At the MACE-MPA-0+D3(BJ) (machine-learned potential) level, Zn₆S₃SeTe₂ (P3m1, no. 156) ((0001) in-plane biaxial strain of -0.8%) shows a volume per atom of 22.6 Å3/atom.
At the PET-OMat-S (machine-learned potential) level, Bi₃Eu (P4/mmm, no. 123) ((001) in-plane biaxial strain of -0.75%) shows a volume per atom of 31.6 Å3/atom.
At the SevenNet-l3i5+D3(BJ) (machine-learned potential) level, CuAu-ordered Ga2SbAs (P-4m2) shows a volume per atom of 25.6 Å3/atom.
According to rev-vdW-DF2, TaWTe4 (P-6m2) has a volume per atom of 26.5 Å3/atom.
According to PET-MAD-S 1.6 (machine-learned potential), RbC₈ (P6/mmm, no. 191) ((0001) in-plane biaxial strain of -1%) has a volume per atom of 13.1 Å3/atom.
According to PBEsol, Ti (Fm3̄m, no. 225) has a volume per atom of 16.6 Å3/atom. In the lab, Ti (P63/mmc) shows a volume of 17.66 Å³/atom (diffraction).
According to LDA, nickeline (NiAs) (P63/mmc) has a volume per atom of 13.5 Å3/atom. When it is measured, the volume is 14.07 Å³/atom (diffraction).
According to r²SCAN+D3(BJ), PtSeS (P3m1, no. 156) ((0001) in-plane biaxial strain of +1.5%) has a volume per atom of 19.8 Å3/atom.
According to PBEsol, ordered InTe₀.₅S₀.₅ (Fmmm, no. 69) ((010) in-plane biaxial strain of +2%) has a volume per atom of 28.8 Å3/atom.
At the PBE level, Ta₂S₅ (I4/mmm, no. 139) shows a volume per atom of 34.4 Å3/atom.
According to PBE, Ba₄SbNbS₈ (C2/m, no. 12) has a volume per atom of 28.1 Å3/atom.
At the vdW-DF-C09 level, SnCuLu (P6₃mc, no. 186) ((101̄0) in-plane biaxial strain of +0.8%) shows a volume per atom of 20.1 Å3/atom.
At the PBE+D3 level, AuI (P4₂/ncm, no. 138) shows a volume per atom of 32.3 Å3/atom. When AuI (P42/ncm) is measured, the volume is 32.48 Å³/atom (diffraction).
At the GFN1-xTB (tight binding) level, ordered Ge₁.₅Si₀.₅C (P3m1, no. 156) shows a volume per atom of 16.4 Å3/atom.
At the r²SCAN level, RuLaBa₂O₆ (C2/m, no. 12) shows a volume per atom of 15.7 Å3/atom. In the lab, RuLaBa2O6 (P-1) shows a volume of 15.59 Å³/atom (diffraction).
According to PBEsol, chalcopyrite InAgS₂ has a volume per atom of 23.8 Å3/atom. As measured, it has a volume of 24.16 Å³/atom (diffraction).
According to WC, ordered GaP₀.₂As₀.₈ (I4̄, no. 82) ((001) in-plane biaxial strain of -0.75%) has a volume per atom of 22.3 Å3/atom.
According to PBE+U, VCu₃Rb₄F₁₂ (I4/mmm, no. 139) has a volume per atom of 15.3 Å3/atom.
According to MACE-MPA-0 (machine-learned potential), Cr₂ZrHf₂N₅ (R3m, no. 160) ((0001) in-plane biaxial strain of +0.5%) has a volume per atom of 10.7 Å3/atom.
At the r²SCAN level, CrNaO₂ (C2/m, no. 12) shows a volume per atom of 10.1 Å3/atom.
At the PBE level, Zn₄HgSe₄Te (Imm2, no. 44) ((001) in-plane biaxial strain of +1.2%) shows a volume per atom of 26.3 Å3/atom.
According to EAM (force field), Ti6Co3Al7 (Pmm2) (at 10 GPa) has a volume per atom of 14.8 Å3/atom.
At the EAM (force field) level, Cu₂Mg (Fd3̄m, no. 227) (at 20 GPa) shows a volume per atom of 13.3 Å3/atom. In experiments on Cu2Mg (Fd-3m) at ambient pressure, the volume is 14.42 Å³/atom (diffraction).
According to GFN1-xTB (tight binding), ordered AlP₀.₂As₀.₈ (R3m, no. 160) ((0001) in-plane biaxial strain of -1%) has a volume per atom of 21.3 Å3/atom.